Calculated properties

Cs2NaBiBr6 in Fm-3m
functional: DFT (PBEsol)
volume: 36.7 Å³ per atom

LuAgSe2 in P-421m
functional: DFT (PBEsol)
volume: 22.5 Å³ per atom

Ni$_6$Pt$_4$YLa in Immm, no. 71, AFM, alternating (010) planes
functional: DFT (PBEsol)
volume: 15.4 Å³ per atom

AlPtNiRu in F$\bar{4}$3m, no. 216
functional: MACE-MPA-0 (machine-learned potential)
volume: 13.7 Å³ per atom

Pb4CdTe5 in C2/m, at 3 GPa
functional: PET-OMat-S (machine-learned potential)
volume: 31.9 Å³ per atom

antifluorite Mg$_2$C, -2% uniaxial strain parallel to [111]
functional: vdW-DF-cx
volume: 13.8 Å³ per atom

IrMnMoGe in F$\bar{4}$3m, no. 216
functional: rev-vdW-DF2
remark: doubtful
volume: 14.0 Å³ per atom

GdOH in R$\bar{3}$m, no. 166
functional: r2SCAN meta-GGA
volume: 13.3 Å³ per atom

InPt$_2$Y$_2$ in Immm, no. 71
functional: BEEF-vdW
volume: 22.6 Å³ per atom

In$_4$Co$_6$BiAu in P3m1, no. 156
functional: DFT (PBEsol)
volume: 16.4 Å³ per atom

Bi-IV in Cmce, no. 64, -3% uniaxial strain parallel to [010]
functional: HSEsol
volume: 30.2 Å³ per atom
observed: unstrained Bi (R-3m): volume = 35.38 Å³/atom (diffraction)

Ca$_2$H$_3$Br in P$\bar{3}$m1, no. 164, +1.6% uniaxial strain parallel to [0001]
functional: DFT (PBEsol)
volume: 14.6 Å³ per atom